With PET-OMat-S (machine-learned potential), we obtain for LaNi2SnPb [I4mm] a cell volume per atom of 21.8 Å³/atom.

Calculations on SiO2 [C222_1] (+2% uniaxial strain along [001]) with PET-OMAD-S (machine-learned potential) yield a cell volume per atom of 15.7 Å³/atom. In experiments on unstrained SiO2 (C2221), the volume is 15.08 Å³/atom (diffraction).

With PBEsol+D3(BJ), we obtain for ordered HgS0.6Te0.4 [I-4m2] a cell volume per atom of 28.6 Å³/atom.

Calculations on ZrVW [Imma] (-1.2% biaxial strain in the (010) plane) with GGA-PBE yield a cell volume per atom of 17.4 Å³/atom.

Calculations on Cd6SSe3Te2 [P3m1] with Stillinger-Weber (force field) yield a cell volume per atom of 29.2 Å³/atom.

Calculations on AlN [P-6m2] with LDA yield a cell volume per atom of 8.6 Å³/atom. As measured, AlN (P63mc) has a volume of 10.43 Å³/atom (diffraction).

With GGA-PBEsol, we obtain for Ba5As3H [P6_3/mcm] a cell volume per atom of 31.7 Å³/atom.

Calculations on zinc-blende ScN [F-43m] with GGA-PBE yield a cell volume per atom of 14.6 Å³/atom. Measurements on ScN (Fm-3m) find a volume of 11.39 Å³/atom (diffraction).

With PET-MAD-S 1.6 (machine-learned potential), we obtain for Sr2TiNbO6 [P4/mmm] a cell volume per atom of 12.6 Å³/atom.

Calculations on RuCrCN [P6_3mc] with SevenNet-l3i5 (machine-learned potential) yield a cell volume per atom of 9.7 Å³/atom.

Calculations on Ba3HfTi2O9 [Amm2] (+2.4% uniaxial strain along [001]) with SevenNet-l3i5+D3(BJ) (machine-learned potential) yield a cell volume per atom of 14.0 Å³/atom.

Calculations on Mg2Pt [P6_222] with MACE-MPA-0 (machine-learned potential) yield a cell volume per atom of 19.1 Å³/atom.

With PET-OMat-S (machine-learned potential), we obtain for GeSi5 [P3m1] a cell volume per atom of 20.9 Å³/atom.

With SevenNet-l3i5 (machine-learned potential), we obtain for La3Re2O10 [C2/m] (-1.5% biaxial strain in the (001) plane) a cell volume per atom of 13.6 Å³/atom. Experimentally, unstrained La3Re2O10 (C2/m) has a volume of 13.31 Å³/atom (diffraction).

With LDA, we obtain for MgZnO2 [R-3m] (+3% uniaxial strain along [11-20]) a cell volume per atom of 9.3 Å³/atom.

With PBE+D3(BJ), we obtain for ordered GaSe0.625S0.375 [Cm] a cell volume per atom of 23.5 Å³/atom.